At the rSCAN level, LaZn [Pm-3m] shows an elastic tensor component C44 of 36.65 GPa, a Voigt-Reuss-Hill Poisson ratio ν_VRH of 0.266, a longitudinal wave speed cL in a polycrystal of 3.639 km s⁻¹, a shear sound speed (polycrystalline) of 2.055 km s⁻¹ and a Debye temperature from elastic constants of 228.4 K.
According to PBE, Hf2TiMoN4 [R3m] has an enthalpy of formation of -1.3 eV atom⁻¹.
At the LAK level, InGaNSb [P3m1] (-1% biaxial strain in the (0001) plane) (remark: doubtful) shows a mean magnitude of the group velocity on the Fermi surface of 4.723 10⁵ m/s.
At the LDA level, VNiSi [F-43m] shows a near-Fermi-level density of states (DOS, window half-width ≈ 0.2 eV) of 1.343 states/eV per atom, a mean magnitude of the group velocity on the Fermi surface of 1.379 10⁵ m/s, an electron spin polarization in an energy window around EF of 79.84 % and a maximum local spin moment of 0.848 μB.
According to optB86b-vdW, HfZr2O6 [P-3m1] (at 8 GPa) has a me* of 0.86 mₑ.
At the PBE+D3 level, a sheet of Sb2STe2 (+2.25% biaxial strain in its plane) (remark: without LO-TO splitting) shows a highest optical phonon frequency at Γ of 208 1/cm.
According to LDA, WSnS4 [Pmma] (+1% uniaxial strain along [010], other dimensions held) (remark: doubtful) has a near-Fermi-level density of states (DOS, window half-width ≈ 0.4 eV) of 0.323 states/eV per atom.
According to PBE, Ge2CO6 [C222] (remark: doubtful) has a hole effective mass (harmonic mean over directions) of 3.432 mₑ.
At the PBEsol level, hcp Ru (-0.75% biaxial strain in the (10-10) plane) shows a softest optical mode frequency at q = 0 (negative if unstable) of 210.4 1/cm.
At the HSE06@PBE level, HfZrSnGeO8 [Pm] shows a calculated band gap Eg of 3.9 eV.
According to rev-vdW-DF2, Pb2Zn2S3Se [P3m1] has a calculated minimum direct band gap of 1.340 eV.
At the r²SCAN level, PbFCl-type SrFCl (-1.2% biaxial strain in the (001) plane) shows a hole effective mass (harmonic mean over directions) of 1.540 mₑ.
At the Stillinger-Weber (force field) level, CdZnS2 [P3m1] (+3% biaxial strain in the (0001) plane) shows an average volume per atom of 23 Å3/atom.
At the r²SCAN level, Li2BiNbO6 [R-3] shows a calculated band gap Eg of 1.8 eV.
At the r²SCAN level, ScY2AlO6 [R3] shows a calculated minimum direct band gap of 5.211 eV.
According to PBEsol, Ga3Al2As4Sb [R3m] (+1.6% biaxial strain in the (0001) plane) has a strain along the (0001) plane normal of -0.783 %.
According to PET-MAD-S 1.6 (machine-learned potential), fcc Ag has a GH of 30.06 GPa, an isotropic Young's modulus in the Voigt–Reuss–Hill (VRH) scheme of 80.57 GPa, an elastic tensor component C11 of 107.1 GPa, an elastic tensor component C12 of 72.35 GPa, an elastic tensor component C44 of 43.40 GPa and a Voigt-Reuss-Hill Poisson ratio ν_VRH of 0.340. In the lab, Ag (Fm-3m) shows a shear modulus of 27 GPa (approximate), a Young's modulus of 76 GPa (fcc, annealed), a C11 of 120 GPa (fcc, single crystal, 298 K), a C12 of 93.4 GPa (single crystal, 293 K), a C44 of 46 GPa (fcc, single crystal) and a Poisson's ratio of 0.366 (300 K).
At the PBEsol level, InGa2Al3N6 [P3m1] (+1.12% shear strain between [1-100] and [0001]) shows a calculated band gap Eg of 1.0 eV.
According to PBEsol0, a sheet of SnS2 has a calculated minimum direct band gap of 3.390 eV.
According to MACE-MPA-0 (machine-learned potential), CoAg2Al3 [P3m1] (-2% uniaxial strain along [1-100]) has an E_strained − E_unstrained of 1.907 meV/atom and a uniaxial stress σ (positive in tension) of -1.989 GPa.
At the PET-MAD-S 1.6 (machine-learned potential) level, TaNb2N3 [R32] (-1% biaxial strain in the (0001) plane) shows an E_strained − E_unstrained of 4.531 meV/atom and an average in-plane stress (σxx + σyy)/2 (tensile > 0) of -6.624 GPa.
At the r²SCAN level, Mn2SeTe [P2/m] shows a shortest Se–neighbor distance in the first coordination shell of 2.817 Å and a distance from selenium to the furthest atom in its first coordination sphere of 2.824 Å.
At the PET-OMAD-S (machine-learned potential) level, Cd8SSeTe6 [Pmm2] (remark: without LO-TO splitting) shows a highest optical phonon frequency at Γ of 259 1/cm.
According to PBE+U, GdIr4C4 [P42/n] has an average volume per atom of 13 Å3/atom.
At the r2SCAN+rVV10 level, In2TeSe [R3m] shows a hole effective mass (harmonic mean over directions) of 0.104 mₑ.
At the PBEsol level, PtAg2H2 [Immm] (+1.5% uniaxial strain along [010], other dimensions held) shows an average nearest-neighbor distance of 1.785 Å, a shortest Pt–neighbor distance in the first coordination shell of 1.682 Å and a distance from platinum to the furthest atom in its first coordination sphere of 1.682 Å.
At the r²SCAN level, NiPdSi2 [P2_1] (+4.5% biaxial strain in the (100) plane) shows an average volume per atom of 13 Å3/atom.
At the PBE level, YAl3O6 [R3] (remark: doubtful: it includes the strain energy of another functional's geometry) shows an enthalpy of formation of -3.0 eV atom⁻¹.
According to GFN1-xTB (tight binding), wurtzite BP [P6_3mc] has an incompressibility of 163 GPa. In experiments on BP (zinc blende, F-43m), the bulk modulus is 173 GPa (elastic measurements).
At the HSE06@PBE level, MgZnAl4S8 [F-43m] shows a calculated band gap Eg of 3.5 eV.
At the HSE06@PBE level, SnSi9 [I-4] shows a calculated band gap Eg of 1.1 eV.
At the PBE level, Cd3Zn3SSe5 [P3m1] shows a hole effective mass (harmonic mean over directions) of 0.282 mₑ.